Calculated properties

Task: estimate the GGA-PBE result for a wurtzite indium phosphide(10-10) slab in P6₃mc (14.4 Å film).
Answer: conduction band minimum below the vacuum level 4.16 eV
Measurements on InP (cubic, F-43m) find an electron affinity of 4.4 eV.

Task: estimate the GGA-PBE result for SnSiGe2 in P-4m2.
Answer: density of states N(E) averaged over approximately EF ± 0.4 eV 0.059 states/eV per atom

Task: estimate the PBE+D3 result for trigonal ordered InSe₀.₅S₀.₅ in P3m1.
Answer: calculated energy band gap 0.57 eV

Q: What does r²SCAN give for a monoclinic Ga₃AlP₂As₂(010) slab in Cm (7.9 Å film)?
A: The conduction band minimum below the vacuum level is 4.11 eV.

Task: estimate the LDA result for a monoclinic ordered Ga₀.₆Al₀.₄P(010) slab in Cm (7.7 Å film).
Answer: E_surf 1.03 J m⁻²

Q: What does GGA-PBEsol give for FeCoPtNi in R3m (remark: doubtful: it includes the strain energy of another functional's geometry)?
A: The E_mix (ref. FeCo₂Ni and FePt₂Ni, both R3m) is 51.65 meV atom⁻¹.

Task: estimate the GGA-PBEsol result for hexagonal Co₂PBr in P-6m2.
Answer: volume 13.7 Å³ per atom

Task: estimate the r2SCAN+rVV10 result for orthorhombic Fe₃NiB₄ in Pmn2₁.
Answer: density of states N(E) averaged over approximately EF ± 0.4 eV 0.597 states/eV per atom, spin polarisation of the electronic states near the Fermi level -30.65 % and largest local magnetic moment (spin contribution) 1.688 Bohr magnetons

Task: estimate the r²SCAN result for a monoclinic Ti₄CN₃(010) slab in C2/m (7.5 Å film) (remark: doubtful: it includes the strain energy of another functional's geometry).
Answer: E_surf 3.20 J m⁻²

Task: estimate the PBE+D3(BJ) result for a neutral Sn vacancy (next to 1 Ge and 3 Sn) in GeSn7 in P-43m (32-atom cell).
Answer: density of states N(E) averaged over approximately EF ± 0.4 eV 0.330 states/eV per atom

Task: estimate the r²SCAN result for eta-AuSn₄ in Ccce.
Answer: cell parameter a 6.492 Å, length of lattice vector b 12.04 Å, unit cell dimension c 6.535 Å, mass density 8.737 g/cm3, average nearest-neighbor distance ⟨dNN⟩ 2.892 Å and shortest interatomic distance 2.892 Å
When AuSn4 (Ccce) is measured, a = 6.547, b = 11.757, c = 6.496 Å (X-ray diffraction, on the paper's own axes). When AuSn4 (η, PtSn4 type, Aea2) is measured, the density is 9.2 g/cm³.

Task: estimate the GGA-PBE result for a neutral Hf-on-Ti antisite in HfTi2Si3C6 in P31m (36-atom cell, from the pure elements).
Answer: formation energy E_f 0.36 eV

Q: What does GGA-PBEsol give for Co3Au in Pm-3m?
A: The cell parameter a is 3.647 Å.

Q: What does PET-OMAD-S (machine-learned potential) give for the (001) surface of Ti3CN2 in Immm (4.5 Å film)?
A: The E_surf is 3.08 J m⁻².

Q: What does GGA-PBE give for In substituting for Si (site 6 of 13) in Ge3Si13 in Cm (1 in 26)?
A: The calculated E_gap (HOMO-LUMO) is 0.000 eV and the calculated maximum bandgap in the neighbourhood of the Fermi energy is 0.211 eV.

Q: What does PET-OMat-S (machine-learned potential) give for monoclinic LiSc in C2/m?
A: The ΔE_mix vs. P63/mmc Sc and P63/mmc Li is 193.1 meV atom⁻¹.

Q: What does PBE+D3 give for an isolated sheet of monoclinic Bi₃SbSe₃Te₃ in Pm (2 layers) (remark: doubtful)?
A: The valence band maximum below the vacuum level is 5.48 eV.

Task: estimate the MACE-MPA-0 (machine-learned potential) result for L12 CuNi₃.
Answer: volume 11.2 Å³ per atom

Task: estimate the GGA-PBEsol result for Ta2NbC3 in P-3m1 (remark: doubtful: it includes the strain energy of another functional's geometry).
Answer: heat of formation -0.66 eV per atom

Q: What does LDA give for the S_Ge defect (next to 1 Ge and 3 Sn) in trigonal SnSi₂Ge₃ in P3m1 (1 in 12)?
A: The substitution energy is 0.24 eV.

Task: estimate the GGA-PBEsol result for a wurtzite indium antimonide(10-10) slab (11.9 Å film).
Answer: valence band maximum below the vacuum level 4.55 eV
As measured, InSb (F-43m) has an ionisation energy of 4.77 eV (photothreshold).

Task: estimate the LDA result for the (100) surface of TaTe4 in P4/mcc (6.6 Å film).
Answer: electron work function 4.99 eV

Q: What does PBE+D3(BJ) give for PI3 in R-3?
A: The bulk modulus is 8 GPa.

Q: What does GGA-PBEsol give for monoclinic In₄SnGeSi₂O₁₄ in Cm?
A: The effective mass of electrons is 0.28 m₀.